An atomically thin sheet of Br1 Cl1 Fe1 was studied in DFT-PBE, where its density of states within about 0.2 eV of the Fermi level equals 0.761 states/eV per atom, its spin polarisation near the Fermi level equals -100 %, its largest spin moment on one atom equals 3.440 μB and its mean in-plane Young's modulus of the sheet equals 37.07 N/m. Within r2SCAN+rVV10, an atomically thin sheet of Ca1 I8 Pb3 (+0.75% biaxial strain in its plane) is found to have an ionization energy of 6.7 eV. Within DFT-PBEsol, O6 Te1 Zn3 (space group R3) (on the lattice of Ni3TeO6) is found to have a calculated band gap of 1.4 eV. Within SevenNet-0 (machine-learned potential), As2 Mg4 O9 (space group P-3) (at 8 GPa) is found to have a volume of 10 Å³/atom. An atomically thin sheet of Se4 Sn1 Zr1 (-1.2% biaxial strain in its plane) was studied in DFT-PBEsol, where its density of states within about 0.2 eV of the Fermi level equals 0.199 states/eV per atom, its energy relative to the unstrained cell equals 2.809 meV/atom and its mean in-plane stress, positive in tension equals -0.918 N/m. C1 Li1 (space group Immm) (+4.5% biaxial strain in the (001) plane, other dimensions held) was studied in DFT-PBEsol (remark: without LO-TO splitting), where its top optical phonon equals 1857 cm-1. In experiments on unstrained C1 Li1 (Immm), the highest zone-centre phonon is 1872 cm⁻¹ (powder, Raman at room temperature). Within MACE-MPA-0 (machine-learned potential), Al2 Ba3 O8 Ti1 (space group Cm) (+1% biaxial strain in the (001) plane, other dimensions held) is found to have an energy relative to the unstrained cell of 1.292 meV/atom and a mean in-plane stress, positive in tension of 1.285 GPa. Ni1 Pd1 Si2 (space group Pmc2₁) (-2.4% uniaxial strain along [100], other dimensions held) was studied in DFT-PBEsol, where its calculated band gap equals 0.0 eV. TiRuCoNi (space group F-43m) was studied in PET-OMat-S (machine-learned potential), where its energy of formation equals -0.2 eV/atom. Within DFT-PBEsol, Lu1 O4 Ta1 (space group P-4m2) (at 10 GPa) is found to have a lattice constant a of 3.497 Å, a lattice constant c of 5.178 Å, a density of 11.01 g/cm³, a mean distance to the nearest neighbour of 2.066 Å, a shortest distance from Ta to its first shell of neighbours of 2.006 Å and a longest distance from Ta to its first shell of neighbours of 2.006 Å. As measured, Lu1 O4 Ta1 (phase not stated) at ambient pressure has a density of 9.75 g/cm³. Within PBE+D3(BJ), S4 V1 W1 (space group P-3m1) (-2% biaxial strain in the (0001) plane) is found to have a strain normal to the (0001) plane of 0.757 %. Br1 N1 Ni2 (space group P-4m2) was studied in WC, where its density of states within about 0.2 eV of the Fermi level equals 0.705 states/eV per atom. ordered Mg₀.₂Cd₀.₈O (space group P6₃mc) was studied in SevenNet-l3i5 (machine-learned potential), where its energy of formation equals -1.3 eV/atom. ordered Mg₀.₅Zn₀.₅F₂ (space group Cmmm) (-0.8% uniaxial strain along [010]) was studied in DFT-PBE, where its calculated band gap equals 5.1 eV. Within DFT-PBE, Sc5GaN6 (space group C2/m) (+1.5% shear strain between [001] and [010]) (remark: doubtful: the gap is so narrow that the bands may be inverted) is found to have a mean electron mass of 0.24 m_e. Cd3SSeTe (space group P3m1) (+3% biaxial strain in the (0001) plane, other dimensions held) was studied in DFT-r2SCAN (remark: without LO-TO splitting), where its top optical phonon equals 253 cm-1. CoPd (space group Cmmm) (+2% uniaxial strain along [001], other dimensions held) was studied in DFT-PBEsol, where its mean distance to the nearest neighbour equals 2.535 Å, its shortest distance from Co to its first shell of neighbours equals 2.504 Å and its longest distance from Co to its first shell of neighbours equals 2.636 Å. Nb1 O6 Pb2 Sc1 (space group Pmm2) (+0.8% uniaxial strain along [010]) was studied in TPSS (remark: doubtful), where its mean electron mass equals 0.84 m_e. Within MACE-MPA-0 (machine-learned potential), an atomically thin sheet of In1 S1 is found to have a lowest optical phonon at the zone centre (negative if imaginary) of 48.05 cm⁻¹. Hf1 Se6 Sn1 Zr1 (space group P3m1) (+1% biaxial strain in the (0001) plane) was studied in PET-OMat-S+D3(BJ) (machine-learned potential), where its volume equals 25 Å³/atom. Within DFT-PBEsol, Al1 In3 N6 Sc2 (space group Pm) (+2% uniaxial strain along [100], other dimensions held) (remark: doubtful) is found to have a hole mass (harmonic mean over directions) of 0.768 m_e. Within DFT-PBEsol, an atomically thin sheet of Pb1 S2 Se2 Sn3 (+3% biaxial strain in its plane) (remark: doubtful) is found to have an electron affinity of 3.3 eV. Within DFT-r2SCAN, cubic perovskite CaTiO₃ is found to have a mean electron mass of 0.58 m_e. Al4 Be5 Fe2 (space group C2/m) was studied in WC, where its density of states within about 0.4 eV of the Fermi level equals 0.376 states/eV per atom.